crystal & symmetry & system & measured & functional & remark & result \\
\hline
As$_{2}$ScB$_{3}$N$_{6}$ & P3m1, #156 & - & - & GFN1-xTB (tight binding) & - & mean atomic volume 10.1 A^3/atom \\
Pd2Ge & P63/mmc & on the lattice of Pd2Si & - & r2SCAN & - & density of states within about 0.2 eV of the Fermi energy 0.428 states/eV per atom \\
TaNbSe$_{5}$ & I4mm, #107 & under 6 GPa pressure & - & PBEsol & - & ρ 6.199 g/cm3; mean nearest-neighbour distance 2.424 Å; shortest Nb–neighbor distance in the first coordination shell 2.375 Å; largest Nb–ligand distance in the first coordination shell 2.462 Å; volume strain ε$_{V}$ -34.19 % \\
FeTe & - & freestanding sheet, in the unit cell of FeSe & - & PBE & doubtful & density of states within about 0.2 eV of the Fermi energy 0.546 states/eV per atom; spin polarization ratio near the Fermi energy 15.40 % \\
Sr2HfSnO6 & P4/m & at 4 GPa & - & PBEsol & - & a-axis lattice constant 5.640 Å; cell length c 4.114 Å; ρ 7.214 g/cm3; mean nearest-neighbour distance 2.150 Å; shortest Sr–neighbor distance in the first coordination shell 2.581 Å; largest Sr–ligand distance in the first coordination shell 2.820 Å \\
ordered NiGe$_{0.5}$Si$_{0.5}$ & Pmc2$_{1}$, #26 & - & - & LDA & - & E$_{form}$ -0.48 eV per atom \\
ZnSiN$_{2}$ & R3m, #160 & (0001) plane strained biaxially by +0.5% & - & PBE0@PBE & - & computed band gap 2.70 eV \\
HfSnO$_{4}$ & P-4m2, #115 & - & - & vdW-DF-C09 & - & direction-averaged hole mass m$_{h}$ (harmonic mean) 1.691 m₀ \\
B2 NiAl & - & - & a = 2.881 Å (B2), density 5.9 g/cm³ (298 K) & PBEsol & - & a-axis lattice constant 2.862 Å; ρ 6.069 g/cm3; mean nearest-neighbour distance 2.478 Å; shortest Al–neighbor distance in the first coordination shell 2.478 Å; largest Al–ligand distance in the first coordination shell 2.478 Å \\
Co$_{2}$SnO$_{5}$ & C2/c, #15 & - & - & PBE+U & - & a-axis lattice constant 10.12 Å; lattice constant b 5.273 Å; cell length c 7.256 Å; β angle of the conventional unit cell 111.8 degrees \\
1T-HfSe$_{2}$ & P-3m1, #164 & (0001) plane strained biaxially by -1% & - & CHGNet 0.3.0+D3(BJ) (machine-learned potential) & - & mean atomic volume 23.6 A^3/atom \\
B2 MgAu & - & (111) plane strained biaxially by -1.5% & unstrained MgAu (Pm-3m): volume 17.48 Å³/atom (diffraction) & PET-OMat-S (machine-learned potential) & - & mean atomic volume 17.7 A^3/atom \\
ordered MoS$_{0.5}$SeTe$_{0.5}$ & Cm, #8 & ε_[001] = +1.2%, uniaxial & - & PBE+D3(BJ) & - & electron effective mass 0.66 m₀ \\
GaS & - & freestanding sheet, in the unit cell of GaSe & - & PBE & - & CBM depth below vacuum 4.78 eV \\
trigonal LiNbO$_{3}$ & - & - & - & LDA & doubtful & electron effective mass 1.10 m₀ \\
ordered AlTa$_{0.5}$Nb$_{0.5}$O$_{4}$ & I-4, #82 & - & - & PBE & - & electron effective mass 3.02 m₀ \\
matlockite-type BaFCl & - & - & volume 23.56 Å³/atom (diffraction) & PBEsol & - & mean atomic volume 22.5 A^3/atom \\
rhombohedral CaHgI3 & R3c & - & - & PBEsol & - & mean atomic volume 38.1 A^3/atom \\
Cu$_{4}$PbP$_{10}$ & R3m, #160 & - & - & PBEsol+D3(BJ) & - & computed band gap 0.26 eV \\
TlGaSeTe & P4mm, #99 & - & - & optB86b-vdW & doubtful: it includes the strain energy of another functional's geometry & E$_{form}$ -0.12 eV per atom \\
ScTaSiGe & Pmc2$_{1}$, #26 & - & - & PBEsol & - & E$_{form}$ -0.61 eV per atom \\
ordered Mg$_{0.5}$Zn$_{0.5}$GeO$_{3}$ & R3, #146 & in the unit cell of MgZnSn$_{2}$O$_{6}$ & - & TASK & - & computed band gap 3.53 eV \\
TaPO$_{5}$ & C2/c, #15 & (100) plane strained biaxially by -1.2% & - & PBEsol & - & E(ε) − E(0) 2.751 meV per atom; average in-plane normal stress (+ tensile, − compressive) -2.407 GPa \\
Ta & Fm-3m & - & Ta (P-421m): volume 18.41 Å³/atom (diffraction) & PBE & - & mean atomic volume 18.7 A^3/atom \\
rock-salt VN & Fm-3m & - & volume 8.82 Å³/atom (293 K, diffraction) & GFN1-xTB (tight binding) & - & mean atomic volume 8.3 A^3/atom \\
Na$_{3}$Ta$_{2}$NbO$_{9}$ & P-3m1, #164 & - & - & PBE & - & computed band gap 2.02 eV \\
GeSi3O8 & P3 & -2.4% biaxial strain in the (0001) plane & - & PBE0@PBE & - & computed min. direct gap 7.549 eV \\
TiGeSiO$_{6}$ & P2, #3 & (001) plane strained biaxially by -1% & - & r2SCAN & doubtful & direction-averaged hole mass m$_{h}$ (harmonic mean) 2.644 m₀ \\
cubic perovskite PbSnO3 & Pm-3m & - & - & LDA & doubtful & direction-averaged hole mass m$_{h}$ (harmonic mean) 1.492 m₀ \\
CaNiVO$_{4}$ & Pmmn, #59 & - & - & r2SCAN & - & maximum local spin moment 1.600 μB \\
VNbC2 & P-6m2 & -2% biaxial strain in the (0001) plane & - & revPBE & - & density of states within about 0.2 eV of the Fermi energy 0.594 states/eV per atom; mean Fermi velocity ⟨v$_{F}$⟩ 3.436 10⁵ m/s; E(ε) − E(0) 12.54 meV per atom; average in-plane normal stress (+ tensile, − compressive) -9.933 GPa \\
ordered Ta$_{0.5}$Nb$_{0.5}$VO$_{5}$ & Pm, #6 & - & - & MACE-MPA-0 (machine-learned potential) & - & VRH shear modulus G 48.56 GPa; polycrystalline Young's modulus (Hill) 127.5 GPa; Poisson's ratio (Voigt–Reuss–Hill average) 0.313; polycrystalline P-wave velocity 6.173 km s⁻¹; v$_{t}$ (polycrystal) 3.224 km s⁻¹; Debye temperature from elastic constants 449.9 K \\